First-principles data

- ordered AlP₀.₅Sb₀.₅ in Cm, #8, point defect Si_{Al} (site 6 of 6), 1 in 18: DFT-HSE06 calculated widest gap in the density of states around EF 1.256 eV, calculated highest occupied to lowest unoccupied eigenvalue gap 0.000 eV
- Ga₃PAs₂, (010) surface slab, about 10 Å thick ({10-10} on the underlying hexagonal axes), with Sb for the outermost As: DFT-PBEsol ionization potential 4.0 eV
- Ti-Al compound TiAl₂ in Pmmn, #59: SevenNet-0 (machine-learned potential) (remark: doubtful: it relaxed to a cell whose proportions differ from the given one's by over 8%) atomic volume 16 Å^3/atom; vs measured: TiAl2 (Cmmm): volume 16.09 Å³/atom (diffraction)
- InNiO3 in Pnma, (100) surface, 10.6 Å film: DFT-PBEsol (remark: doubtful) work function Φ 5.9 eV
- titanium tantalum niobium carbide Ti₂Ta₂Nb₂C₃ in C2/m, #12, (001) surface plane, 14.5 Å film: DFT-PBEsol specific surface energy 2.7 J/m²
- strontium copper germanide SrCu₃Ge₂ in P6₃/mmc, #194: r2SCAN+SOC electronic density of states near the Fermi level (within about 0.4 eV) 0.381 states/eV per atom
- Mn-Fe-Ni compound MnFe₂Ni in P4mm, #99, (110) surface plane, 3.4 Å film: DFT-HSE06 calculated band gap Eg 0.0 eV
- Hf₄C₂AsS(112̄0) slab in P6̄m2, #187, 6.7 Å film: optB88-vdW electronic density of states near the Fermi level (within about 0.2 eV) 0.395 states/eV per atom
- cadmium mercury zinc telluride CdHgZnTe₃ in P3m1, #156, point defect Ga_{Cd} (site 2 of 2), 1 in 8: r2SCAN+D3(BJ) (remark: doubtful: the moment doesn't fit the electron count, so bands are partly filled on this k-mesh) total spin magnetic moment of the cell 0.556 μ_B, maximum site-projected spin moment 0.120 μ_B
- cubic ZrPt₃(111) slab, 6.9 Å film: DFT-PBEsol electronic density of states near the Fermi level (within about 0.2 eV) 0.663 states/eV per atom
- Ta-W-Pt compound TaW₅Pt₂ in P4̄m2, #115: BEEF-vdW calculated band gap Eg 0.0 eV
- indium(III) telluride in P1, #1: OFR2 (remark: doubtful: it includes the strain energy of another functional's geometry) formation energy -0.3 eV atom⁻¹; vs measured: In2Te3 (cubic, F-43m): formation enthalpy -191 kJ/mol
- Y-Cu-Ga compound YCu₃Ga₂ in Cmmm, #65, neutral point defect V_{Y}, 36-atom cell, from the pure elements: DFT (LDA) (remark: doubtful: it includes the strain energy of another functional's geometry) E_f 4.2 eV
- rubidium titanium selenide RbTiSe₂ in C2/c, #15: DFT-HSE06 calculated band gap Eg 1.9 eV
- ordered Sc₀.₈Al₀.₂N in I4/m, #87, point defect Sn_{Sc}, 1 in 12: DFT-r2SCAN a 6.991 Å, c-axis lattice parameter 4.464 Å, mean distance between the dopant and its 6 nearest neighbours 2.220 Å, relative variation of the volume per atom 0.139 %
- zirconium cobalt nickel germanide Zr₂CoNiGe₂ in P4̄m2, #115: SevenNet-0 (machine-learned potential) mixing enthalpy with respect to P4/nmm ZrCoGe and P4/nmm ZrNiGe 5.975 meV per atom
- rubidium potassium rhodium chloride Rb₂KRhCl₆ in P3̄m1, #164, neutral point defect V_{Cl}, 30-atom cell, from the pure elements: DFT-PBEsol E_f 2.5 eV
- Pd-Ag-Sn compound Pd₃Ag₂Sn in P2/m, #10, point defect In_{Pd} (next to 6 Ag, 4 Pd and 2 Sn), 1 in 12: DFT-r2SCAN substitution energy E_sub 0.5 eV
- sodium tantalate in Cmcm, #63, neutral point defect V_{O} (site 3 of 3), 40-atom cell: WC (remark: doubtful: the moment doesn't fit the electron count, so bands are partly filled on this k-mesh) total spin magnetic moment of the cell 1.291 μ_B, maximum site-projected spin moment 0.295 μ_B
- Na₃AgAl₂B₂S₈ in C2, #5: MACE-MPA-0 (machine-learned potential) bulk modulus B0 52 GPa
- barium platinum gallium germanide Ba₂Pt₆GaGe in R3̄m, #166, point defect Rb_{Ba}, 1 in 6: DFT-PBEsol electronic density of states near the Fermi level (within about 0.4 eV) 0.361 states/eV per atom
- kotulskite (palladium monotelluride) in P6₃/mmc, #194, (101̄0) surface plane, 14.4 Å film: rev-vdW-DF2 work function Φ 4.9 eV
- magnesium tantalum nitride Mg₅Ta₃N₈ in R3̄m, #166, neutral point defect V_{Ta}, 32-atom cell: r2SCAN+rVV10 electronic density of states near the Fermi level (within about 0.4 eV) 0.284 states/eV per atom
- scheelite-type calcium selenate, neutral point defect V_{Ca}, 24-atom cell, from the pure elements: DFT-PBEsol E_f 11.1 eV